Calculated properties

At the r2SCAN+rVV10 level, CaAl4O7 in C2/c shows a formation enthalpy of -3.35 eV per atom. Measurements on CaAl4O7 (C2/c) find a formation enthalpy of -4023.8 kJ/mol (298 K).

At the r2SCAN+rVV10 level, Rb2S in Pnma shows a formation enthalpy of -1.23 eV per atom. When Rb2S (Fm-3m) is measured, the formation enthalpy is -362 kJ/mol (298 K, thermochemical tables).

At the r2SCAN+rVV10 level, BaBiCl in I4/mmm shows a formation enthalpy of -1.91 eV per atom.

According to optB86b-vdW, I4O2Y2Zr in P3m1 has a formation enthalpy of -2.17 eV per atom.

According to DFT-r2SCAN, LiPd2Cu in R-3m has a formation enthalpy of -0.23 eV per atom.

At the DFT-r2SCAN level, Al3MgRh4 in Im-3m shows a formation enthalpy of -1.06 eV per atom.

According to r2SCAN+rVV10, KSbSn in R3m has a formation enthalpy of -0.43 eV per atom.

According to DFT-r2SCAN, B2NTi2 in R-3m has a formation enthalpy of -1.42 eV per atom.